[sX-LDA] ordered Sc0.5Al0.5N (P4/mmm): volume per atom = 9.7 Å3/atom
[r2SCAN meta-GGA] ordered Hf1.75Zr0.25O (Cm): volume per atom = 15.3 Å3/atom
[MACE-MPA-0 (machine-learned potential)] triclinic Mg2V2O7, uniaxial strain ∥ [100]: +0.8%: volume per atom = 12.9 Å3/atom; vs experiment: unstrained Mg2V2O7 (P-1): volume 12.13 Å³/atom (diffraction)
[MACE-MPA-0 (machine-learned potential)] La2OS2 (Ibam): volume per atom = 22.5 Å3/atom